{"compound": "aluminum silicide Al6Si5", "space_group": "R-3c, No. 167", "system": "at a pressure of 10 GPa", "method": "SCAN", "m_e* [m_0]": 0.22}
{"compound": "titanium sulfide Ti2S3", "space_group": "R-3c, No. 167", "system": "at the lattice parameters of V2S3", "method": "PBEsol", "N(E) within ~0.2 eV of E_F [states/eV per atom]": 0.677}
{"compound": "L10 NiFe", "space_group": "P4/mmm, No. 123", "system": "+4.5% shear, axes [001] and [110]", "method": "HSE12s", "calculated band gap [eV]": 0.00}
{"compound": "MnSn6", "space_group": "Cmcm", "method": "WC", "net magnetization [μB per atom]": 0.44}
{"compound": "SiC2N4", "space_group": "Pn-3m", "system": "+1% biaxial strain in the (001) plane", "method": "HSE06", "average volume per atom [Å³/atom]": 20.8}
{"compound": "Cu3TeS3F", "space_group": "R3m, No. 160", "method": "PBEsol", "lattice parameter a [angstrom]": 7.139, "c-axis length [angstrom]": 9.802, "density [g/cc]": 4.990, "average distance from each atom to its closest neighbor [angstrom]": 2.228}
{"compound": "Fe2Ir5Ni2Si", "space_group": "P4/mmm", "method": "PET-OMat-S (machine-learned potential)", "formation energy [eV/atom]": -0.09}
{"compound": "CO2", "space_group": "P42/mnm, No. 136", "method": "PBEsol+D3(BJ)", "calculated minimum direct band gap [eV]": 7.971}
{"compound": "Sc3Ni4Zn2 intermetallic", "space_group": "C2/m, No. 12", "method": "vdW-DF", "N(E) within ~0.2 eV of E_F [states/eV per atom]": 0.617}
{"compound": "TaMo6 intermetallic", "space_group": "Fmmm, No. 69", "method": "PBEsol", "N(E) within ~0.2 eV of E_F [states/eV per atom]": 0.517}
{"compound": "BaSrCd2", "space_group": "R3m", "method": "PBEsol", "Debye characteristic temperature from elastic data [K]": 130.6}
{"compound": "barium vanadium manganese phosphide BaVMnP2", "space_group": "I-4m2, No. 119", "system": "-1.5% equibiaxial strain in (001)", "method": "HSE06", "remark": "doubtful", "calculated band gap [eV]": 0.00}
{"compound": "HfTe", "space_group": "P4/nmm", "system": "+2.4% biaxial strain in the (001) plane", "method": "LDA", "N(E) within ~0.2 eV of E_F [states/eV per atom]": 0.478, "mean Fermi speed [10⁵ m/s]": 3.080, "ΔE vs. the undeformed cell [meV/atom]": 16.36, "average in-plane normal stress (+ tensile, − compressive) [GPa]": 4.710}
{"compound": "Ga2Al2NP3", "space_group": "Cm, No. 8", "method": "HSE06", "calculated band gap [eV]": 1.05}
{"compound": "MgZnLa2In2 intermetallic", "space_group": "Cmme, No. 67", "method": "LDA", "N(E) within ~0.4 eV of E_F [states/eV per atom]": 0.966}
{"compound": "KLaZrSnO6", "space_group": "I-4, No. 82", "system": "+1% equibiaxial strain in (110)", "method": "PBEsol", "harmonic average of the effective mass of holes over crystal directions [m_0]": 1.666, "ΔE vs. the undeformed cell [meV/atom]": 2.569, "average in-plane normal stress (+ tensile, − compressive) [GPa]": 3.230}
{"compound": "NiAuSn8 intermetallic", "space_group": "C222, No. 21", "method": "PBEsol", "formation energy [eV/atom]": -0.15}
{"compound": "rubidium potassium niobium oxide Rb2KNb3O9", "space_group": "P3m1, No. 156", "method": "revPBE0", "strong-absorption edge at α = 10 × 10⁴ cm⁻¹ [eV]": 5.745, "optical reflectivity at a wavelength of 589 nm [%]": 12.38, "refractive index n (λ = 589 nm)": 2.086, "k at 589 nm": 0.000, "refractive index n (λ = 193 nm)": 2.970, "k at 193 nm": 1.069}
{"compound": "AgCuHgGeSe4", "space_group": "Ama2, No. 40", "system": "under uniaxial strain of +2.4% in the [100] direction, other dimensions fixed", "method": "r²SCAN", "N(E) within ~0.4 eV of E_F [states/eV per atom]": 0.425, "ΔE vs. the undeformed cell [meV/atom]": 3.764, "stress along the uniaxial loading direction (positive for tension) [GPa]": 2.062}
{"compound": "vanadium telluride VTe2", "space_group": "R3m, No. 160", "method": "optPBE-vdW", "net magnetization [μB per atom]": 0.32}
{"compound": "BaMg2LaFe intermetallic", "space_group": "P4/mmm, No. 123", "system": "-2% equibiaxial strain in (001)", "method": "AM05", "N(E) within ~0.2 eV of E_F [states/eV per atom]": 0.883}
{"compound": "C8H6N2S6", "space_group": "P21/c, No. 14", "method": "HSE12s", "calculated band gap [eV]": 1.22}
{"compound": "C7H5Br2NO2", "space_group": "P-1, No. 2", "method": "r²SCAN+D3(BJ)", "lattice parameter a [angstrom]": 4.286, "b-axis lattice constant [angstrom]": 8.678, "c-axis length [angstrom]": 11.72, "density [g/cc]": 2.392, "average distance from each atom to its closest neighbor [angstrom]": 1.238, "distance from bromine to the closest atom in its first coordination shell [angstrom]": 1.892, "experimental value": "a = 4.259, b = 8.674, c = 12.083 Å (single crystal, 293 K, single-crystal X-ray diffraction, on the paper's own axes)"}
{"compound": "Fe2Ni intermetallic", "space_group": "P-3m1, No. 164", "system": "-2% equibiaxial strain in (11-20)", "method": "PET-OMat-S (machine-learned potential)", "ΔE vs. the undeformed cell [meV/atom]": 9.628, "average in-plane normal stress (+ tensile, − compressive) [GPa]": -7.082}